Simulation summary

compound	space group	system	theory	result	experimental value
FeF3·2H2O	C2/m, no. 12	-	r2SCAN+U+rVV10	maximum on-site magnetic moment 4.06 Bohr magnetons; volume magnetization μ_0M 0.00 T; min(E_non-FM) − E_FM -65 meV per magnetic atom	-
Tl2Be3S4	Ibam	-	HSE06 hybrid DFT	computed E_g 1.87 eV	-
LiCrCl2F	Pmmm, no. 47	-	r2SCAN+U	maximum on-site magnetic moment 3.48 Bohr magnetons; volume magnetization μ_0M 0.00 T; min(E_non-FM) − E_FM -52 meV per magnetic atom	-
Ac2SnI2	R-3m, no. 166	-	rev-vdW-DF2	total magnetic moment per atom 0.00 μB per atom	-
TaNi4P2	P4_2/mnm, no. 136	-	GGA-PBE	enthalpy of formation -0.59 eV atom⁻¹	-
Sr2NBr (strontium nitride bromide)	P-3m1, no. 164	-	r2SCAN+rVV10	V/N 24.0 A^3/atom	Sr2NBr (R-3m): volume 24.37 Å³/atom (diffraction)
Ba2NiGe3	Fmmm, no. 69	-	r2SCAN meta-GGA	V/N 26.3 A^3/atom	-
NaSbS2 (sodium antimony disulfide)	Pnma, no. 62	-	GGA-PBE	density 3.36 g cm⁻³; signed distance to the hull of all other phases (positive above) 39 meV per atom; cohesive energy E_c 3.13 eV atom⁻¹	NaSbS2 (β, NaCl type, high-temperature modification, Fm-3m): density 3.6 g/cm³ (X-ray density)
HfOsB	Pmma, no. 51	-	r2SCAN meta-GGA	total magnetic moment per atom 0.00 μB per atom	-
Re2NiIr2	I4/mmm	-	r2SCAN meta-GGA	V/N 13.8 A^3/atom	-
NaEuTi2O6	P1	U: 5, valence: 3	r2SCAN+U, with Eu³⁺ and U = 5 eV	highest filled 4f level in r2SCAN+U -3.4 eV; lowest empty 4f level in r2SCAN+U 2.3 eV	-
GeP2 (germanium diphosphide)	Pbam, no. 55	start: r²SCAN	G₀W₀@r2SCAN	smallest direct energy gap from single-shot GW with r²SCAN orbitals and eigenvalues 2.03 eV; lowest direct bandgap relative to the fundamental bandgap (one-shot GW from r2SCAN) 0.00 eV	-